Computed values

## trirutile Ta₂NiO₆, Cr_Ni center, Cr doping level: 12.5%
PBEsol results
calculated maximum gap around the Fermi energy: 0.694 eV
calculated HOMO-LUMO gap: 0.000 eV

## SrNaBO₃ (space group P2₁/c, #14), Pb_Na center, 1 of 8 replaced
DD-r²SCANH results
calculated maximum gap around the Fermi energy: 3.317 eV
calculated HOMO-LUMO gap: 3.078 eV
net spin magnetisation per cell: 1 Bohr magnetons
maximum spin magnetic moment on a single atom: 0.165 Bohr magnetons

## tetragonal TiBaO₃ (space group P4mm, #99)
ωB97X results
calculated maximum gap around the Fermi energy: 8.334 eV
calculated HOMO-LUMO gap: 8.334 eV
experimental value: band gap = 3.3 eV (tetragonal)

## ferroelectric NbLiO₃ (space group R3c, #161), Pd_Li center, 1 of 14 replaced
PBEsol results
remark: doubtful
calculated maximum gap around the Fermi energy: 0.881 eV
experimental value: undoped NbLiO3 (trigonal, R3c): band gap = 4.0 eV

## In3P2Sb (space group Cm), Ga substituting for In (site 1 of 6), 1 in 18
r²SCAN0 results
remark: doubtful
calculated maximum gap around the Fermi energy: 0.953 eV
calculated HOMO-LUMO gap: 0.953 eV

## Sb₂Se₂Te (space group R3̄m, #166), S_Te center, 1 of 7 replaced
HSE06+D3(BJ) results
calculated maximum gap around the Fermi energy: 0.692 eV
calculated HOMO-LUMO gap: 0.692 eV

## perovskite TiYO₃, Mg_Y center, 1 of 8 replaced
HSE06 results
calculated maximum gap around the Fermi energy: 2.859 eV
calculated HOMO-LUMO gap: 0.418 eV
net spin magnetisation per cell: 7 Bohr magnetons
maximum spin magnetic moment on a single atom: 0.723 Bohr magnetons
experimental value: undoped TiYO3 (Pnma): band gap = 1.0 eV (Mott gap, approximate)

## ScPS₄, Ti_Sc center in a sheet, 1 of 6 replaced
HSEsol results
calculated maximum gap around the Fermi energy: 2.313 eV
calculated HOMO-LUMO gap: 2.313 eV
net spin magnetisation per cell: 1 Bohr magnetons
maximum spin magnetic moment on a single atom: 0.871 Bohr magnetons

## Ag2O3 (space group Fdd2), Al substituting for Ag, 1 in 12
PBEsol results
calculated maximum gap around the Fermi energy: 0.371 eV
calculated HOMO-LUMO gap: 0.371 eV

## In₂YCsBr₆ (space group R3, #146), Y_In[0] center (site 2 of 2), 30-atom simulation cell
GW (G₀W₀@r²SCAN) results
calculated maximum gap around the Fermi energy: 2.402 eV
calculated HOMO-LUMO gap: 1.187 eV

## BiLaRb₂S₄ (space group P2/m, #10), Va_S[0] center (next to 2 Bi and 1 La), 32-atom simulation cell
r²SCAN results
calculated maximum gap around the Fermi energy: 1.369 eV
calculated HOMO-LUMO gap: 1.369 eV

## La₂OSeF₂ (space group R3̄m, #166)
DD-PBE0 results
calculated maximum gap around the Fermi energy: 4.286 eV
calculated HOMO-LUMO gap: 4.286 eV

## Ge3SSeTe (space group P1)
HSE06 results
calculated maximum gap around the Fermi energy: 0.563 eV
calculated HOMO-LUMO gap: 0.563 eV

## Sn3GeSe4 (space group Pmn21), As substituting for Se (site 2 of 3), 1 in 16
r²SCAN-L results
calculated maximum gap around the Fermi energy: 0.352 eV
calculated HOMO-LUMO gap: 0.000 eV

## ordered Ga₀.₄Al₀.₆As₀.₈Sb₀.₂ (space group Imm2, #44), Va_Al[0] center (site 3 of 3), 30-atom simulation cell
HSE06 results
remark: doubtful: the moment doesn't fit the electron count, so bands are partly filled on this k-mesh
calculated maximum gap around the Fermi energy: 0.899 eV
calculated HOMO-LUMO gap: 0.000 eV
net spin magnetisation per cell: 2.025 Bohr magnetons
maximum spin magnetic moment on a single atom: 0.295 Bohr magnetons

## ordered In₀.₅Ga₀.₅P₀.₅Sb₀.₅ (space group Cm, #8), Pb_In center (next to 1 P and 3 Sb), 1 of 9 replaced
HSE06 results
calculated maximum gap around the Fermi energy: 0.301 eV
calculated HOMO-LUMO gap: 0.000 eV

## InBi₃S₆ (space group Cm, #8), Si_Bi center (site 3 of 3), 1 of 9 replaced
DD-RSH-CAM results
remark: doubtful: the k-mesh, or the interpolation on it, may be too coarse
calculated maximum gap around the Fermi energy: 1.112 eV
net spin magnetisation per cell: 1 Bohr magnetons

## ordered AgAlS₀.₅Te₁.₅ (space group C2, #5), As_S center, 1 of 4 replaced
PBE0 results
calculated maximum gap around the Fermi energy: 1.309 eV
net spin magnetisation per cell: 1 Bohr magnetons
maximum spin magnetic moment on a single atom: 0.297 Bohr magnetons

## AlAg₂KF₆ (space group R3̄, #148)
r²SCAN+rVV10 results
calculated maximum gap around the Fermi energy: 2.962 eV
calculated HOMO-LUMO gap: 2.962 eV

## SnPbMg₂S₄ (space group P2/m, #10), Snᵢ[0] center, 32-atom simulation cell
PBE0 results
calculated maximum gap around the Fermi energy: 1.245 eV
calculated HOMO-LUMO gap: 1.245 eV

## wolframite-type MoNiO₄, Rh_Ni center, 1 of 4 replaced
HSE06 results
remark: not the ground state
calculated maximum gap around the Fermi energy: 1.526 eV
calculated HOMO-LUMO gap: 0.000 eV
net spin magnetisation per cell: 5 Bohr magnetons
maximum spin magnetic moment on a single atom: 1.722 Bohr magnetons
experimental value: undoped MoNiO4 (P2/c): band gap = 1.7 eV (polycrystal, 295 K, optical reflectance edge)

## ordered Rb₁.₅K₀.₅AgSb (space group Pm, #6), Te_Sb center (site 2 of 2), 1 of 8 replaced
HSE06 results
calculated maximum gap around the Fermi energy: 1.130 eV
maximum spin magnetic moment on a single atom: 0.050 Bohr magnetons

## GaIn₂NaF₆ (space group Fm3̄m, #225)
HLE16 results
calculated maximum gap around the Fermi energy: 4.445 eV
calculated HOMO-LUMO gap: 4.445 eV

## cubic BaSnO3 (space group Pm-3m), Lu substituting for Ba, 1 in 8
HSE06 results
calculated maximum gap around the Fermi energy: 2.313 eV
calculated HOMO-LUMO gap: 0.000 eV
experimental value: undoped BaSnO3 (perovskite, Pm-3m): band gap = 3.1 eV

## VTa₂O₆ (space group C2/m, #12), Va_V[0] center, 36-atom simulation cell
GW (G₀W₀@r²SCAN) results
remark: doubtful
calculated maximum gap around the Fermi energy: 2.291 eV

## V₂O₅ (space group Fdd2, #43), Va_O[0] center (site 2 of 3), 28-atom simulation cell
HSEsol results
remark: doubtful
calculated maximum gap around the Fermi energy: 2.205 eV
experimental value: undoped V2O5 (Pmmn): band gap = 2.3 eV

## InGa2Al4P7 (space group Imm2)
HSE06 results
calculated maximum gap around the Fermi energy: 2.160 eV
calculated HOMO-LUMO gap: 2.160 eV

## ordered InSe₀.₇₅S₀.₂₅, Ga_In center (site 1 of 4) in a sheet, Ga doping level: 6.25%
PBEsol results
calculated maximum gap around the Fermi energy: 1.686 eV
calculated HOMO-LUMO gap: 1.686 eV

## MnCu₂SiS₄ (space group I4̄2m, #121), In_Si center, 1 of 5 replaced
HSE06 results
calculated maximum gap around the Fermi energy: 2.166 eV
calculated HOMO-LUMO gap: 0.000 eV
net spin magnetisation per cell: 24 Bohr magnetons
maximum spin magnetic moment on a single atom: 4.472 Bohr magnetons

## PtSn₄S₁₀ (space group P3̄m1, #164)
HSE06+D3(BJ) results
calculated maximum gap around the Fermi energy: 1.577 eV
calculated HOMO-LUMO gap: 1.577 eV

## CdHgZn2Se4 (space group P-42m), neutral Cd interstitial, 32-atom cell
r²SCAN results
calculated maximum gap around the Fermi energy: 0.731 eV
calculated HOMO-LUMO gap: 0.731 eV

## RbHS (space group Cmcm), neutral S interstitial, 24-atom cell
HSE06 results
calculated maximum gap around the Fermi energy: 3.839 eV
calculated HOMO-LUMO gap: 3.839 eV